According to PBEsol, InScO3 (Imma) (remark: without LO-TO splitting) has a highest zone-center phonon frequency of 671 cm-1. At the PET-OMat-S (machine-learned potential) level, orthorhombic BaCaFeO<sub>5</sub>Sr (No. 44) (pressure: 2 GPa) (remark: without LO-TO splitting) shows a highest zone-center phonon frequency of 580 cm-1. At the PBEsol level, gamma-NOTa (ε<sub>biax</sub> = -2.4% in the (001) plane, all other strains zero) (remark: without LO-TO splitting) shows a highest zone-center phonon frequency of 1021 cm-1. Measurements on unstrained NOTa (P21/c) find a highest zone-centre phonon of 835 cm⁻¹ (powder, Raman at ambient conditions). According to rVV10, MnCoSe2 (P-4m2) (remark: doubtful; without LO-TO splitting) has a highest zone-center phonon frequency of 291 cm-1. According to PBEsol, orthorhombic CSi<sub>3</sub>Sn<sub>2</sub> (No. 44) (under biaxial strain of +1.5% in the (100) plane) (remark: without LO-TO splitting) has a highest zone-center phonon frequency of 497 cm-1. According to PET-OMat-S (machine-learned potential), tetragonal InMg<sub>2</sub>Rh<sub>4</sub>Ti (No. 123) (remark: without LO-TO splitting) has a highest zone-center phonon frequency of 324 cm-1. According to r2SCAN+D3(BJ)-ATM, BaTaBiO6 (P312) (remark: without LO-TO splitting) has a highest zone-center phonon frequency of 712 cm-1. According to PET-OMat-S (machine-learned potential), rhombohedral As<sub>2</sub>Cu<sub>4</sub>Sr (No. 166) (remark: without LO-TO splitting) has a highest zone-center phonon frequency of 198 cm-1. According to PBEsol, Ni4AgSb (C2/m) (remark: without LO-TO splitting) has a highest zone-center phonon frequency of 253 cm-1. According to HSE06, tetragonal BaInSnZn<sub>2</sub> (No. 119) (remark: without LO-TO splitting) has a highest zone-center phonon frequency of 189 cm-1. According to rigid-ion Morse (force field), SrAl2O4 (Fd-3m) (remark: without LO-TO splitting) has a highest zone-center phonon frequency of 968 cm-1. According to vdW-DF3-opt1, Cs2KOI (P4/mmm) (remark: without LO-TO splitting) has a highest zone-center phonon frequency of 203 cm-1. According to SevenNet-0 (machine-learned potential), monoclinic ordered AlSb<sub>0.6</sub>As<sub>0.4</sub> (No. 8) (remark: without LO-TO splitting) has a highest zone-center phonon frequency of 310 cm-1. According to PBEsol, monoclinic Ga<sub>2</sub>MgSe<sub>2</sub>Te<sub>2</sub> (No. 5) (under biaxial strain of +2% in the (100) plane) (remark: without LO-TO splitting) has a highest zone-center phonon frequency of 259 cm-1. According to PBEsol, tetragonal lithium tetraiodoaluminate (No. 82) (remark: without LO-TO splitting) has a highest zone-center phonon frequency of 335 cm-1. According to r2SCAN, trigonal Ge<sub>2</sub>Pb<sub>3</sub>Sn (No. 156) (remark: without LO-TO splitting) has a highest zone-center phonon frequency of 226 cm-1. According to MACE-MPA-0 (machine-learned potential), NaHgSbO4 (I-4) (remark: doubtful: it relaxed to a cell whose proportions differ from the given one's by over 8%; without LO-TO splitting) has a highest zone-center phonon frequency of 683 cm-1. At the r2SCAN+D3(BJ) level, monoclinic Cl<sub>4</sub>HgTi<sub>2</sub> (No. 12) (remark: without LO-TO splitting) shows a highest zone-center phonon frequency of 403 cm-1. According to PET-OMat-S (machine-learned potential), Ag5Cu3 (P4/mmm) (+0.75% uniaxial strain along [110]) (remark: without LO-TO splitting) has a highest zone-center phonon frequency of 214 cm-1. According to r2SCAN, orthorhombic ordered AlAs<sub>0.75</sub>Sb<sub>0.25</sub> (No. 25) (under biaxial strain of +1% in the (001) plane) (remark: without LO-TO splitting) has a highest zone-center phonon frequency of 374 cm-1. At the PET-OMAD-S+D3(BJ) (machine-learned potential) level, tetragonal AlAsIn<sub>2</sub>P<sub>2</sub> (No. 119) (remark: without LO-TO splitting) shows a highest zone-center phonon frequency of 412 cm-1. According to PET-MAD-S 1.6+D3(BJ) (machine-learned potential), tetragonal ordered Cd<sub>0.5</sub>Zn<sub>0.5</sub>SiP<sub>2</sub> (No. 82) (remark: without LO-TO splitting) has a highest zone-center phonon frequency of 487 cm-1. At the PBEsol level, Mo4AuC2As (P-6m2) (remark: without LO-TO splitting) shows a highest zone-center phonon frequency of 641 cm-1. At the r2SCAN level, tetragonal CuNiRh (No. 99) (remark: without LO-TO splitting) shows a highest zone-center phonon frequency of 274 cm-1. According to LC-ωPBE+SOC, tetragonal Mg<sub>4</sub>RbSb<sub>3</sub> (No. 123) (pressure: 2 GPa) (remark: without LO-TO splitting) has a highest zone-center phonon frequency of 306 cm-1. According to PBEsol, InAl3SbAs3 (P3m1) (-1.5% biaxial strain in the (10-10) plane) (remark: without LO-TO splitting) has a highest zone-center phonon frequency of 374 cm-1. At the PBEsol level, trigonal Cd<sub>5</sub>S<sub>4</sub>Se<sub>2</sub>Zn (No. 156) (remark: without LO-TO splitting) shows a highest zone-center phonon frequency of 316 cm-1. At the r2SCAN level, AuGaTe2 (I-42d) (on the lattice of AgGaTe2) (remark: without LO-TO splitting) shows a highest zone-center phonon frequency of 190 cm-1. According to r2SCAN, RbTaO3 (Pm-3m) (remark: without LO-TO splitting) has a highest zone-center phonon frequency of 487 cm-1. At the PBEsol level, cubic perovskite barium zirconate (remark: without LO-TO splitting) shows a highest zone-center phonon frequency of 503 cm-1. In experiments on BaZrO3 (Pm-3m), the highest zone-centre phonon is 520 cm⁻¹ (cubic perovskite, ceramic, IR spectroscopy). According to PET-MAD-S 1.6 (machine-learned potential), AsBr2ISr3 (P4/mmm) (remark: without LO-TO splitting) has a highest zone-center phonon frequency of 160 cm-1. According to PET-MAD-S 1.6 (machine-learned potential), rhombohedral Al<sub>5</sub>As<sub>4</sub>In<sub>2</sub>Sb<sub>3</sub> (No. 160) (remark: without LO-TO splitting) has a highest zone-center phonon frequency of 368 cm-1.